First-principles data

DD-r2SCANH gives a neutral Ca vacancy in Ca2BiTaO6 in R-3 (30-atom cell) a computed gap between the highest occupied and lowest unoccupied levels of 2.261 eV.
DFT-HSE06 predicts that substitutional Au on the Ag site (Au$_\text{Ag}$) (9-fold site) in alpha-AgMgSb (sublattice concentration 1/8) has a computed gap between the highest occupied and lowest unoccupied levels of 0.189 eV and a computed largest eigenvalue gap in the neighborhood of the Fermi level of 0.216 eV. Experimentally, undoped AgMgSb (I-4c2) has a band gap of 0.16 eV (estimate from experiment).
DFT-r2SCAN gives a neutral Na monovacancy (V$_\text{Na}$) in Na$_3$Cs$_3$As$_2$ in R$\bar{3}$m (32-atom simulation cell) a computed gap between the highest occupied and lowest unoccupied levels of 0.074 eV.
RS-DDH gives Ge substituting for N in CsNO2 in P3121 (5.56% Ge) a computed gap between the highest occupied and lowest unoccupied levels of 4.296 eV, a net spin magnetization integrated over the cell of 1 μB and a maximum site-projected spin moment of 0.234 μB.
DFT-HSE06 gives Li substituting for Nb in fergusonite YNbO4 in C2/c (1 in 8) a computed gap between the highest occupied and lowest unoccupied levels of 2.651 eV, a net spin magnetization integrated over the cell of 4 μB and a maximum site-projected spin moment of 0.722 μB.
DFT (LDA) gives S at a substitutional site (S$_\text{C}$) (site 1 of 2) in C in R$\bar{3}$m (6.25% S substitution) a computed gap between the highest occupied and lowest unoccupied levels of 0.021 eV.
WC gives substitutional Au on the Zn site (Au$_\text{Zn}$) in HgZnSSe in Cm (25% Au-doped, at a (10$\bar{1}$0) biaxial strain of -3% (ordered structure's axes)) a computed gap between the highest occupied and lowest unoccupied levels of 0.000 eV.
DFT-PBEsol predicts that a neutral vanadium self-interstitial in VMnMgP$_2$O$_8$F$_2$ in P$\bar{1}$ (30-atom simulation cell) has a computed gap between the highest occupied and lowest unoccupied levels of 0.024 eV.
DD-r2SCANH gives substitutional Pt on the Ga site (Pt$_\text{Ga}$) in wolframite-type TaGaO$_4$ (25% Pt substitution) a computed gap between the highest occupied and lowest unoccupied levels of 2.055 eV, a net spin magnetization integrated over the cell of 1 μB and a maximum site-projected spin moment of 0.604 μB.
DFT-r2SCAN predicts that substitutional Si on the O site (Si$_\text{O}$) (site 3 of 3) in MoO$_3$-II in P2$_1$/m (sublattice concentration 1/24) has a computed gap between the highest occupied and lowest unoccupied levels of 0.000 eV.
DFT-PBEsol gives a neutral O monovacancy (V$_\text{O}$) (3-fold site) in Sn$_2$CaO$_5$ in Cmcm (48-atom simulation cell) a computed gap between the highest occupied and lowest unoccupied levels of 0.889 eV.
DFT-PBEsol predicts that a neutral B monovacancy (V$_\text{B}$) in GaBP$_2$ in Pmc2$_1$ (32-atom simulation cell) has a computed gap between the highest occupied and lowest unoccupied levels of 0.000 eV.